Task: estimate the GGA-PBE result for WVO<sub>4</sub> (space group P2<sub>1</sub>/c) (without spin polarization).
Answer: calculated energy gap 0.00 eV

Q: What does GGA-PBEsol give for 4H-Si (space group P63/mmc) (+3% biaxial strain in the (11-20) plane)?
A: The calculated minimum direct band gap is 0.988 eV.
As measured, unstrained Si (phase not stated) has a smallest direct gap of 3.4 eV (4.2 K, at Γ point).

Task: estimate the r²SCAN result for LaMn2Si2 (space group I4/mmm).
Answer: electronic density of states near the Fermi level (within about 0.2 eV) 0.585 states/eV per atom, spin polarization near E<sub>F</sub> -38.68 % and max. atomic spin moment m<sub>s</sub> 2.310 Bohr magnetons
Experiment gives it an ordered moment of 2.4 μB (for Mn, roughly, the total moment in a canted structure, at 2 K, by neutron diffraction).

Task: estimate the GGA-PBE result for SnSiO4 (space group Pnc2).
Answer: mean atomic volume 10.3 A^3/atom

Task: estimate the GGA-PBE result for ordered In<sub>0.25</sub>Ga<sub>0.25</sub>Al<sub>0.5</sub>P (space group Pm).
Answer: formation energy per atom -0.46 eV/atom

Q: What does GGA-PBEsol give for Ge5SnN8 (space group Pm)?
A: The electron effective mass is 0.20 m₀.

Q: What does r²SCAN+rVV10 give for a two-dimensional crystal of WVSe<sub>2</sub>Te<sub>2</sub>?
A: The calculated energy gap is 0.00 eV.

Q: What does WC give for MnCoPd<sub>2</sub> (space group Pmmm)?
A: The electronic density of states near the Fermi level (within about 0.2 eV) is 0.842 states/eV per atom, the ⟨v<sub>F</sub>⟩ is 3.051 10⁵ m/s, the spin polarization near E<sub>F</sub> is -61.86 % and the max. atomic spin moment m<sub>s</sub> is 3.744 Bohr magnetons.